Ti2GeO6(001) surface [P42/mnm], 4.4 Å film | GGA-PBEsol | computed VBM–CBM gap 1.28 eV
MoReS3Te [Pm] | DFT-LDA | computed VBM–CBM gap 0.00 eV
FeCuO (iron copper oxide) [P4/nmm], 2D sheet, 1 layer | MVS (remark: not the ground state) | computed VBM–CBM gap 0.00 eV
FeNi2 intermetallic [Cmcm], (001) surface plane, 3.5 Å film | HSE | computed VBM–CBM gap 0.00 eV
MgHfZn intermetallic, (100) slab, about 8 Å thick, with Ca for the outermost Mg | GGA-PBEsol | computed VBM–CBM gap 0.00 eV
silicon (Si) [P21/m], (010) surface plane, 11.5 Å film, hydrogen-capped | HSE | computed VBM–CBM gap 2.05 eV [experimental value: bulk Si (Fd-3m): band gap 1.1 eV (bulk)]
Mn2Co4Ga2C, (101) film, about 8 Å thick (on the ordered crystal's own axes), with Ni for the outermost Co | HSE | computed VBM–CBM gap 0.00 eV
RuRhAl2 intermetallic [Fm-3m] | MVS | computed VBM–CBM gap 0.00 eV
LaPdPb intermetallic [P-62m], (10-10) surface plane, 13.4 Å film | r²SCAN+rVV10 | computed VBM–CBM gap 0.00 eV
InNiGe (indium nickel germanide) [F-43m], (110) surface plane, 10.4 Å film | rVV10 | computed VBM–CBM gap 0.00 eV
CaAlSiN3 [P21], (100) surface, 9.8 Å film | N12-SX | computed VBM–CBM gap 3.19 eV [experimental value: bulk CaAlSiN3 (Cmc21): optical gap 5.3 eV (powder, absorption edge, approximate, diffuse reflection)]
LuAgTe2 (lutetium silver telluride) [P-3m1], (11-20) surface plane, 10.6 Å film | HSE12s | computed VBM–CBM gap 1.67 eV
Ti6Ga2As (titanium gallium arsenide) [P-62m] | PBEsol+DMFT | computed VBM–CBM gap 0.00 eV
germanium monosulfide (GeS) [Imma] | EV93 | computed VBM–CBM gap 0.42 eV [experimental value: GeS (Pnma): band gap 1.7 eV (approximate value)]
In2AlNP2(010) surface [Imm2], 3.9 Å film | HLE16 | computed VBM–CBM gap 1.37 eV
Ca2ScPd3 intermetallic [P4/mmm], (101) surface plane, 9.6 Å film | r²SCAN+SOC | computed VBM–CBM gap 0.00 eV
HfZrV2C3N [P2/m] | optB86b-vdW | computed VBM–CBM gap 0.00 eV
YBiNb2O8 (yttrium bismuth niobium oxide) [I-4] | rSCAN | computed VBM–CBM gap 3.44 eV
YAl5N6 (yttrium aluminum nitride) [P2/m] | r²SCAN | computed VBM–CBM gap 2.42 eV
InAl4GaTe3Se3 [Cm] | M08-SO | computed VBM–CBM gap 3.95 eV
gallium-III(110) surface, 6.0 Å film | r²SCAN | computed VBM–CBM gap 0.00 eV [experimental value: bulk Ga (phase not stated): band gap 0 eV (a metal, no gap)]
L12 Pt3In [Pm-3m], (311) surface, 4.8 Å film | r²SCAN | computed VBM–CBM gap 0.00 eV [experimental value: bulk Pt3In (Cu3Au type, Pm-3m): band gap 0 eV (a metal, no gap)]
V4ZnGeC2 [P-6m2] | HSE | computed VBM–CBM gap 0.00 eV
KNaTl2O2 (potassium sodium thallium oxide) [Cm], (010) surface plane, 3.5 Å film | HISS | computed VBM–CBM gap 2.73 eV
Ba2Al2P2N [I4/mmm] | GGA-PBEsol | computed VBM–CBM gap 0.00 eV
MgScGa [P63/mmc], (10-10) surface, 8.2 Å film | HSE | computed VBM–CBM gap 0.00 eV
cobalt(II) dicyanamide (CoC4N6) [P42/mnm] | HSEsol | computed VBM–CBM gap 3.72 eV
Ta2NbMo5 [I4/mmm] | HSE | computed VBM–CBM gap 0.00 eV
copper(III) fluoride (CuF3) [C2/m], 2D sheet, 2 layers | rVV10 | computed VBM–CBM gap 0.81 eV
CrIr5 intermetallic [Cmmm] | PBEsol+DMFT | computed VBM–CBM gap 0.00 eV
TiSe2 [P63/mmc] | HSE06+D3(BJ) | computed VBM–CBM gap 0.00 eV [experimental value: TiSe2 (1T, normal (undistorted) phase, P-3m1): band gap 0.08 eV (single crystal, ARPES)]
CsPb2F5 (cesium lead fluoride) [I4/mmm], (100) surface plane, 11.8 Å film | r²SCAN (remark: doubtful: the cell's symmetry or starting geometry may have kept it from a lower structure) | computed VBM–CBM gap 3.82 eV